Computed values

1. clinopyroxene NaFeGe2O6: r²SCAN (remark: not the ground state) a-axis lattice constant 10.06 Å, unit cell dimension b 8.897 Å, lattice constant c 5.517 Å [experiment: a = 10.008, b = 8.948, c = 5.523 Å (295 K, on the paper's own axes)]
2. hexagonal NaBeP (P-6m2, no. 187): r²SCAN (remark: doubtful) harmonic average of the effective mass of holes over crystal directions 0.609 mₑ
3. PdAg2 (Pnma), (001) surface, 9.1 Å film: optB88-vdW (remark: doubtful: it includes the strain energy of another functional's geometry) specific surface energy 1.2 J/m2
4. monoclinic ordered Sn0.0625Ge0.75Si0.1875 (Pm, no. 6), In_{Ge} (site 12 of 12), substituted fraction x = 1/24: PET-OMat-S (machine-learned potential) substitution energy 0.9 eV